Simulation summary

We ran DFT (PBEsol) on a free-standing 2D crystal of Ti2N2FBr (+0.5% biaxial strain in its plane) (remark: without LO-TO splitting) and found that its top optical phonon is 633 cm⁻¹.
We ran r²SCAN+D3(BJ) on CuBiSeCl2 (Cmcm) (+2.4% biaxial strain in the (001) plane) and found that its longest distance from Cl to its first shell of neighbours is 2.922 Å and its strain normal to the (001) plane is -1.436 %.
We ran MACE-MPA-0 (machine-learned potential) on Ge9Si5 (R3m) (+1.6% biaxial strain in the (0001) plane, other dimensions held) and found that its energy relative to the unstrained cell is 6.329 meV/atom and its mean in-plane stress, positive in tension is 2.734 GPa.
When AgYO2 (P63/mmc) is calculated with DFT (PBEsol), the volume is 16.1 Å³ per atom.
When Zn5S3SeTe (Imm2) (-1% biaxial strain in the (001) plane) is calculated with Stillinger-Weber (force field), the energy relative to the unstrained cell is 1.744 meV/atom and the mean in-plane stress, positive in tension is -1.260 GPa.
We ran DFT (PBEsol) on CdGa2O4 spinel (+1% biaxial strain in the (001) plane, other dimensions held) and found that its energy relative to the unstrained cell is 1.788 meV/atom and its mean in-plane stress, positive in tension is 3.118 GPa.
When B2 MgAg (Pm-3m) (on the lattice of MgMn) is calculated with DFT (r2SCAN), the calculated band gap is 0.00 eV. In the lab, unstrained MgAg (Pm-3m) shows a band gap of 0 eV (metallic, no gap).
We ran DFT (PBEsol) on Cu2Cr2PAs (P4mm) and found that its volume is 12.7 Å³ per atom.
When MgHfTiO5 (Amm2) is calculated with DFT (PBEsol), the volume is 12.3 Å³ per atom.
When Pb2Au (I4/mcm) is calculated with PET-MAD-S 1.6 (machine-learned potential) (remark: without LO-TO splitting), the top optical phonon is 128 cm⁻¹.
We ran DFT (PBEsol) on a free-standing 2D crystal of Cu3Ga3Se2STe3 (remark: doubtful) and found that its ionization potential is 4.92 eV.
We ran DFT (PBEsol) on M'-type YTaO4 (-1% biaxial strain in the (100) plane) and found that its longest distance from Ta to its first shell of neighbours is 2.193 Å and its strain normal to the (100) plane is 0.677 %.
When ScBN2 (Cmm2) is calculated with rev-vdW-DF2, the energy of formation is -0.65 eV per atom.
When Sc2GaAlO6 (P-6m2) (-3.6% biaxial strain in the (11-20) plane) is calculated with DFT (PBEsol), the calculated band gap is 3.45 eV.
We ran DFT (PBEsol) on Cs2HgTe2 (Pbam) and found that its bulk modulus is 11 GPa.
When LaFeSi (I41md) is calculated with DFT (PBE), the net moment is 0.54 μB per atom.
We ran HSE06@PBE on Tl9Sb2AsS9 (P3m1) (+3% biaxial strain in the (11-20) plane) and found that its calculated smallest direct gap is 2.219 eV.
When ZrSiC2 (P3m1) (P3m1 order with 25% unlike pairs) is calculated with PET-OMAD-S (machine-learned potential), the energy relative to the P63mc order is -46.59 meV/atom.
When a sheet of HfS2 (+1.5% biaxial strain in its plane) is calculated with DFT (PBEsol), the mean distance to the nearest neighbour is 2.544 Å, the height between the outermost atoms is 2.850 Å, the shortest distance from Hf to its first shell of neighbours is 2.544 Å and the longest distance from Hf to its first shell of neighbours is 2.544 Å.
When a sheet of Sb3InSe2Te4 (+0.75% uniaxial strain in its plane, at right angles to a shortest lattice vector) is calculated with DFT-LDA (remark: doubtful), the electron affinity is 4.79 eV.
We ran mBJ on zinc-blende ZnSe (F-43m) (+0.5% biaxial strain in the (001) plane) and found that its calculated smallest direct gap is 2.615 eV. Experimentally, unstrained ZnSe (cubic, F-43m) has a band gap of 2.8 eV.
We ran DFT-LDA on TaPbSe2 (P-6m2) (-1% uniaxial strain along [11-20]) and found that its volume is 23.1 Å³ per atom. In experiments on unstrained TaPbSe2 (P-6m2), the volume is 23.96 Å³/atom (diffraction).
When AlB6N7 (Fmm2) (at 4 GPa) is calculated with r²SCAN+D3(BJ), the calculated band gap is 3.20 eV.
We ran HSE06@PBE on In3GaTe2Se2 (P3m1) (+1.6% biaxial strain in the (0001) plane) (remark: doubtful: the step to a band edge, which was taken from another method's bands, may not hold here) and found that its calculated band gap is 0.00 eV.
We ran AM05 on CaB6 (Pm-3m) (on the lattice of LaB6) and found that its bulk modulus is 153 GPa. Experimentally, unstrained CaB6 (Pm-3m) has a bulk modulus of 170 GPa (powder, synchrotron XRD in a diamond anvil cell at room temperature).
We ran revPBE on CuInO2 (P4mm) (at 4 GPa) and found that its density of states within about 0.2 eV of the Fermi level is 0.298 states/eV per atom and its mean Fermi velocity is 5.576 10⁵ m/s.
We ran DFT (r2SCAN) on Sr2HfRuO6 (C2/m) (+4.5% biaxial strain in the (001) plane) and found that its density of states within about 0.2 eV of the Fermi level is 0.160 states/eV per atom, its spin polarisation near the Fermi level is -99.99 %, its largest spin moment on one atom is 1.499 μB, its energy relative to the unstrained cell is 37.30 meV/atom and its mean in-plane stress, positive in tension is 10.71 GPa.
We ran DFT (r2SCAN) on CrSe2 (P-3m1) (+1.5% biaxial strain in the (0001) plane) and found that its density of states within about 0.2 eV of the Fermi level is 0.493 states/eV per atom, its mean Fermi velocity is 4.770 10⁵ m/s, its spin polarisation near the Fermi level is 49.87 % and its largest spin moment on one atom is 2.872 μB.
When tetragonal MoSi2 is calculated with DFT (r2SCAN), the density is 6.293 g/cm³, the mean distance to the nearest neighbour is 2.585 Å, the lattice constant a is 3.204 Å, the lattice constant c is 7.820 Å and the shortest distance from Mo to another atom is 2.606 Å. When it is measured, the density is 6.24 g/cm³ (C11, tetragonal, X-ray) and a = 3.2, c = 7.86 Å (C11b).
We ran DFT (PBEsol) on Au3Pd2Cu2Al2 (P3m1) (-0.75% uniaxial strain along [0001]) and found that its density of states within about 0.2 eV of the Fermi level is 0.346 states/eV per atom, its energy relative to the unstrained cell is 0.437 meV/atom and its uniaxial stress, positive in tension is -1.213 GPa.
We ran DFT (PBEsol) on Zn2SnGeO6 (R3) (+0.8% biaxial strain in the (0001) plane) (remark: doubtful) and found that its hole mass (harmonic mean over directions) is 3.094 m_e.
When Cu7Zn (P2/m) (+1.6% biaxial strain in the (001) plane) is calculated with SevenNet-0 (machine-learned potential), the volume is 12.3 Å³ per atom.